* YAlO₃ [Pnma]: GGA-PBEsol lattice constant a 5.328 Å, lattice constant b 7.364 Å, lattice constant c 5.163 Å [measured: a = 3.68 Å (perovskite, cubic or pseudocubic cell, on the paper's own axes)]
* tetragonal BaO2 [I4/mmm]: PBE0 lattice constant a 3.803 Å, lattice constant c 6.855 Å [measured: a = 3.78 Å (diffraction)]
* KV₄O₁₀ [Cmcm]: PBE0 lattice constant a 3.618 Å, lattice constant b 11.477 Å, lattice constant c 19.357 Å [measured: a = 3.678, b = 11.612, c = 18.633 Å (diffraction, on the paper's own axes)]
* LiGaS2 [Pna21]: SCAN lattice constant a 6.525 Å, lattice constant b 7.843 Å, lattice constant c 6.234 Å [measured: a = 6.516, b = 7.864, c = 6.221 Å (powder X-ray diffraction, on the paper's own axes)]